How well do first-principles methods describe Rb2CoF6 (Fm-3m)?

### Lattice constant a
| source | value | notes |
|---|---|---|
| r2SCAN | 8.485 Å | calculated |
| expt. | 8.46 Å | diffraction |

### Volume
| source | value | notes |
|---|---|---|
| r2SCAN+rVV10 | 16.26 Å³/atom | calculated |
| CHGNet 0.3.0 (machine-learned potential) | 17.73 Å³/atom | calculated |
| r2SCAN | 16.97 Å³/atom | calculated |
| MACE-MPA-0 (machine-learned potential) | 18.43 Å³/atom | calculated |
| r2SCAN+U | 16.59 Å³/atom | calculated |
| expt. | 16.82 Å³/atom | diffraction |